DFT results

orthorhombic MgSnN₂, Nb substituting for Sn, 1 out of 8 / SOGGA11 / calculated widest gap in the density of states around E_F: 1.611 eV / calculated gap between the highest occupied and lowest unoccupied levels: 0.000 eV; vs expt.: undoped MgSnN2 (alloy, Fm-3m): band gap 2.3 eV
TiPt₃(1 0 0) surface (space group I4/mmm), film 3.9 angstroms in thickness / HSE06 (remark: doubtful: it includes the strain energy of another functional's geometry) / E_surf: 2.30 J/m^2
BaNi₃P₂(1 0 0) surface (space group C2/m), film 13.2 angstroms in thickness / r2SCAN+rVV10 / calculated electronic band gap: 0.00 eV
Ni₃Sb(1 0 0) surface (space group I4/mmm), film 3.7 angstroms in thickness / HSE06 (remark: doubtful: it includes the strain energy of another functional's geometry) / E_surf: 1.75 J/m^2
Cd5STe3Se (space group Pm) / LDA (remark: doubtful: it includes the strain energy of another functional's geometry) / formation energy from the elements: -0.39 eV per atom
KNaCu₂S₂ (space group Imm2) / HSE06 / calculated electronic band gap: 1.41 eV
Zr₂Co₂Au(1 0 0) surface (space group P4/mbm), film 10.3 angstroms in thickness / PBEsol / E_surf: 2.17 J/m^2
YBiV2O8 (space group I-4m2), (100) surface, 3.6 Å film / LDA+U / ionisation energy: 7.30 eV